crystal; space group; case; functional; remark; result; experiment
paratellurite (TeO₂); -; +2% uniaxial deformation along [001]; hybrid DFT (HSE06); -; "lattice constant a 4.852 Å; lattice constant c 7.840 Å; density 5.743 g/cm³; mean distance to the nearest neighbour 1.869 Å; shortest distance from O to its first shell of neighbours 1.869 Å; longest distance from O to its first shell of neighbours 2.110 Å"; "unstrained TeO2 (P43212): a = 4.809, c = 7.61 Å (powder X-ray diffraction); unstrained TeO2 (paratellurite, P41212): density 6 g/cm³ (293 K)"
HfSnPt2Se8; P2/m; -; rSCAN; doubtful: it includes the strain energy of another functional's geometry; energy of formation -0.68 eV per atom; -
intermetallic Mg₄Sn₃; Immm, #71; pressure: 1.5 GPa; HISS; -; density of states within about 0.2 eV of the Fermi level 0.296 states/eV per atom; -
indium tin oxide (InSnO₃); P-31m, #162; -; PET-OMat-S (machine-learned potential); -; volume 17.8 Å³ per atom; -